When Ge(Ga) (site 2 of 2) in MnGa2Se4 in I-4 (10% Ge doping) is calculated with r²SCAN, the lattice constant a is 5.690 Å, the lattice constant c is 10.94 Å, the mean distance from the doped site to its 4 nearest neighbours is 2.531 Å and the change in volume per atom is 0.424 %.

When Zn4SnGeSi2As8 in P1 is calculated with HSE06 (remark: doubtful: it includes the strain energy of another functional's geometry), the energy of mixing from Zn2GeSiAs4 and Zn2SnSiAs4 in the P1 structure is 12.03 meV/atom.

We ran LDA on neutral H(i) in Pt7Ag in Fm-3m (Pt-rich limit, 32-atom supercell) (remark: doubtful: it includes the strain energy of another functional's geometry) and found that its formation energy is 0.03 eV.

We ran HSE06 on the (010) facet of Sr2YSbO6 in P2_1/c (thickness t = 5.9 Å) and found that its calculated band gap is 3.78 eV.

When the (110) surface of BaY2Ag3 in P4/mmm (10.5 Å film) is calculated with r2SCAN+rVV10, the work function is 2.94 eV.

We ran r²SCAN on Cd substituting for Pd in TiPd2 in I4/mmm (1 in 18) and found that its density of states within about 0.4 eV of the Fermi level is 0.552 states/eV per atom.

When the (100) facet of WCo2Ni in I-4m2 (thickness t = 3.5 Å) is calculated with HSE06 (remark: doubtful), the work function is 4.53 eV.

We ran PBEsol on the (0001) facet of La2Pd6B in R-3m (thickness t = 10.3 Å) and found that its calculated band gap is 0.00 eV.

We ran HSE06 on YSc3Al4N8 in Cm and found that its formation energy is -1.51 eV/atom.

We ran PBEsol on BaSrCa2Sb2O in I4mm and found that its elastic Debye temperature is 269.5 K.

We ran r²SCAN on NaHf3O6 in Cm and found that its mean distance from Hf to its 6 nearest neighbours is 2.115 Å.

When Sc2Rh4Ag2B in I4/mmm is calculated with PBEsol, the volume is 14.5 Å³/atom.

When the (100) facet of Sr2Pt2In in C2/c (thickness t = 9.9 Å) is calculated with PBEsol, the surface energy is 0.90 J/m2.

We ran r²SCAN on delafossite AgInO2 and found that its lattice constant a is 3.284 Å and its lattice constant c is 18.95 Å. Experiment gives AgInO2 (R-3m) a = 3.277, c = 18.887 Å (3-layer polytype, powder XRD).

We ran r2SCAN+SOC on Na(Zr) in Sc3Zr in P-6m2 (1 of 9 replaced) and found that its density of states within about 0.4 eV of the Fermi level is 1.483 states/eV per atom.

When the (100) surface of La3AlO in Cmcm (5.7 Å film) is calculated with r²SCAN, the surface energy is 0.89 J/m2.

We ran PBEsol on Fe substituting for Mn (next to 6 Mn, 6 V and 2 W) in V3WMn4 in Pmmm (1 in 16) and found that its density of states within about 0.4 eV of the Fermi level is 0.834 states/eV per atom, its spin polarisation near the Fermi level is 6.27 %, its net spin moment of the cell is 0.926 μB and its largest spin moment on one atom is 0.841 μB.

When Mg4CdGeS4Te2 in Cm is calculated with PET-MAD-S 1.6 (machine-learned potential), the shear modulus (Hill average) is 28.82 GPa, the Young's modulus (Hill average) is 73.73 GPa, the highest zone-centre vibration of the computed cell is 331.4 cm⁻¹, the energy of mixing from Mg2CdS2Te and Mg2GeS2Te in the P3m1 structure is -1.237 meV/atom, the Poisson's ratio (Hill average) is 0.279 and the longitudinal speed of sound in a polycrystal is 4.673 km/s.

When SbSeCl in C2/m is calculated with r2SCAN+D3(BJ)-ATM, the hole mass (harmonic mean over directions) is 0.564 m_e.

We ran r²SCAN on PtIBrCl in C2 and found that its energy of mixing from PtI2Br and PtBrCl2 in the C2/c structure is -3.333 meV/atom.

We ran HISS on the (110) facet of AuAgIn in I4mm (thickness t = 11.2 Å) and found that its calculated band gap is 0.00 eV.

We ran SOGGA on TmS in Fm-3m and found that its net magnetic moment is 0.59 μB/atom.

When Cu(Pt) in PtSbTe in P2_13 (1 of 8 replaced) is calculated with HSE06, the substitution energy is 1.04 eV.

When NaLaCoWO6 in P2_1/m is calculated with PBE0, the calculated widest gap near the Fermi level is 3.731 eV, the calculated gap between filled and empty levels is 3.731 eV and the largest spin moment on one atom is 2.686 μB.

When Al substituting for Co (next to 6 Co, 5 Ni and 1 Pd) in Co3PdNi4 in Pm (1 in 12) is calculated with r²SCAN, the density of states within about 0.4 eV of the Fermi level is 0.946 states/eV per atom, the spin polarisation near the Fermi level is -67.99 %, the net spin moment of the cell is 32.57 μB and the largest spin moment on one atom is 2.021 μB.

When ScZrCo2 in Fm-3m is calculated with HSE06, the calculated band gap is 0.00 eV.

We ran LDA on neutral Zr(Br) in Zr2Br3Cl3 in P-62m (24-atom cell, μi = μi(pure element)) and found that its formation energy is 5.01 eV.

We ran r²SCAN on neutral v(Hg) (next to 2 S and 2 Se) in Hg3S2Se in Cm (supercell of 36 atoms) and found that its mean outward shift of the defect site's first shell of neighbours is -0.205 Å and its largest shift of a host atom is 0.288 Å.

When AlGa3PAs2Sb in P1 is calculated with GFN1-xTB (tight binding), the shear modulus (Hill average) is 28.85 GPa, the Young's modulus (Hill average) is 74.89 GPa, the highest zone-centre vibration of the computed cell is 372.1 cm⁻¹, the energy of mixing from Ga4PAs2Sb and Al4PAs2Sb in the I-4 structure is -26.56 meV/atom, the Poisson's ratio (Hill average) is 0.298 and the Vickers hardness (empirical estimate) is 4.356 GPa.

We ran r²SCAN on the (110) facet of L-Mg2NF (thickness t = 7.4 Å) and found that its surface energy is 2.38 J/m2.

When Ca6Ir6AlGa2 in Immm is calculated with r²SCAN, the volume is 20.5 Å³/atom.

When a 2D slab of TiSn3S8 in P2/m (2-layer-thick film) is calculated with r2SCAN+D3(BJ), the calculated smallest direct gap is 1.236 eV.